Computed values

We ran r2SCAN on tetragonal Ta3C2 (space group P4/nmm) and found that its density ρ is 14.89 g/cm^3, its E_coh is 8.39 eV/atom and its DOS(E_F) is 0.29 per eV per atom.

When AgAlTe2 (space group Pmc21) is calculated with r2SCAN, the G is 17 GPa and the E-modulus is 45 GPa.

When rhombohedral Mg4TeSe3 (space group R3m) is calculated with r2SCAN+rVV10, the G is 16 GPa and the E-modulus is 43 GPa.

We ran r2SCAN+rVV10 on AuO (space group C2/m) (no spin) and found that its volume is 14.9 Å3/atom.

We ran HSE06 on orthorhombic NbBaRbO4 (space group P212121) and found that its calculated minimum direct band gap is 5.95 eV.

When the (110) surface of Cs2MgGe4 (space group F-43m) is calculated with r2SCAN, the ionization potential (IP) is 3.85 eV.

When Bi3GaSe6 (space group P21/m) is calculated with r2SCAN, the magnetic moment is 0.00 μ_B/atom.

We ran r2SCAN+U on monoclinic MoFe2O6 (space group Cc) and found that its G is 75 GPa and its E-modulus is 196 GPa.

We ran PBEsol on rhombohedral HfN (hafnium mononitride) (space group R-3m) and found that its volume is 11.4 Å3/atom. As measured, HfN (Fm-3m) has a volume of 11.53 Å³/atom (diffraction).

We ran r2SCAN on BaZrO2 (space group P3m1) and found that its formation energy per atom is -2.58 eV/atom.

We ran r2SCAN+rVV10 on the (010) face of orthorhombic Cr3TeSe2 (space group Cmcm) and found that its E_surf is 0.62 J/m^2.

When Mn5Si3-type Cr5Si3 is calculated with r2SCAN, the formation energy per atom is -0.22 eV/atom. Experimentally, Cr5Si3 (tetragonal, I4/mcm) has a formation enthalpy of -211.3 kJ/mol, or -0.2737 eV/atom (298 K).